DFT results

Cu2 S2 Si1 Te2 Zn1 [C2], temperature: 300, mass of: Te, mass: 32.1
functional: Boltzmann equation in r2SCAN+rVV10, with Te's mass set to 32.1
orientation-averaged phonon thermal conductivity at 300 K from the Boltzmann transport equation using r²SCAN and a modified mass for one element: 7.05 W/mK
r2SCAN Boltzmann-transport lattice thermal conductivity κl along the best-conducting direction at 300 K after mass substitution on one element: 7.39 W/mK
κ_lat along the lowest-conductivity axis (T = 300 K, BTE, r²SCAN, mass of one atomic species changed): 6.82 W/mK
κ_lat anisotropy ratio (max/min) at 300 K from the r2SCAN phonon BTE with mass substitution on a single element: 1.08
direction-averaged κL at 300 K without isotope scattering (r2SCAN phonon BTE, modified atomic mass for one element): 7.15 W/mK
mean relative phonon linewidth at 300 K (BTE, r2SCAN, one element's mass changed): 2.45 %

Ca1 N3 Ti2 [P-3m1]
functional: phonons alone in r2SCAN, at 300 K
mean free path of conduction electrons at 300 K with the r2SCAN meta-GGA: 2.4 nm

Ca1 N1 Ni1 [P42/mmc]
functional: r2SCAN+DMFT at 600 K with no U on the anions, paramagnetic, from the conductivity under 0.5 eV
effective plasma frequency ωp from the DMFT optical spectral weight below 0.5 eV: 3.80 eV

Au1 K2 Sb1 [Cmcm], temperature: 300
functional: Boltzmann equation in PBEsol
phonon ⟨Γ/ω⟩ at 300 K (PBEsol, BTE): 12.00 %

Ba2 Hf1 S4 [I4/mmm]
functional: DFT-HSE06
remark: or more
me* (HSE06, heaviest direction): 50 m_e

Si1 Te1 [Pnma]
functional: DFT-r2SCAN
ρ_calc: 4.54 g/cm³
signed distance to the hull of all other phases (positive above): 390 meV per atom
cohesive energy Ec: 3.19 eV atom⁻¹

Al1 Cd1 Sb1 Te1 [R3m], temperature: 600, bands: hse06, doping: 19
functional: Boltzmann transport at a constant relaxation time (r2SCAN's bands fitted to HSE06's, with spin-orbit coupling)
thermoelectric power from the band structure alone for 10¹⁹ electrons/cm³ at 600 K: -360 uV/K
electron conductivity effective mass at 600 K and a carrier concentration of 10¹⁹ cm⁻³: 0.25 m_e
Fermi surface complexity factor at an electron concentration of 10¹⁹ cm⁻³ and 600 K: 5.8
power factor S²σ at optimal electron doping at 600 K for a relaxation time of 10 fs: 64.6 μW/(cm K²)
maximum n-type power factor along the best axis at 600 K (τ = 10 fs): 77.6 μW/(cm K²)
n-type power factor anisotropy at 600 K (best-axis peak over worst-axis value at the same doping): 2.1

Ba3SiO5 [I4/mcm]
functional: BSE on r2SCAN
O K-edge XLD: 0.51 Mb
energy of the first O K-edge peak below the conduction band minimum (BSE): 0.2 eV

Ag2 Ge1 Mg1 Se4 [I-4]
functional: perturbation theory (r2SCAN)
clamped-ion permittivity ε∞ used for AMSET transport calculations: 7.1

In1 Te1 [P63/mmc]
functional: Boltzmann equation in r2SCAN+rVV10
relative coherence contribution to the lattice thermal conductivity at 300 K (BTE, r2SCAN): 0.49 %
κL anisotropy (max/min) at 300 K from the r²SCAN phonon BTE: 5.82
r2SCAN BTE phonon thermal conductivity κph in the direction of poorest heat conduction at 300 K: 1.32 W/mK
mean fractional phonon linewidth at T = 300 K from r²SCAN Boltzmann transport calculations: 1.10 %
direction-averaged lattice contribution to the thermal conductivity at 300 K from Boltzmann transport theory at the r2SCAN level: 5.55 W/mK
experiment: In1 Te1 (I4/mcm): thermal conductivity = 1 W/(m K) (300 K)

HfZr7 [Immm], (010) surface
functional: DFT-r2SCAN
E_surf: 1.77 J m-2

4H-ZnS [P63mc]
functional: a model fitted to full electron-phonon transport (PBEsol, on bands fitted to HSE06's)
optimized power factor S²σ for electron doping (directional mean, model calibrated on full matrix elements): 4.7 μW/(cm K²)

Cs3KS4 [Immm]
functional: r2SCAN+rVV10
bulk modulus B: 19 GPa

Gd1 Mo4 O16 Rb5 [P2/m]
functional: r2SCAN+U
remark: the magnetic order is undecided
maximum atomic magnetic moment μ_max: 6.86 μ_B
Js: 0.17 T
FM stabilisation energy against the most favourable competing order: 0.0 meV per magnetic atom

calcite-type ScBO3 [R-3c]
functional: MPB, on r2SCAN with the gap of HSE06
minimum pitch between two waveguides at 532 nm: 1206 nm

Ba4 Ca1 Cu2 F28 V4 [C2]
functional: r2SCAN+U
ρ_calc: 4.39 g/cm³
signed distance to the hull of all other phases (positive above): 23 meV per atom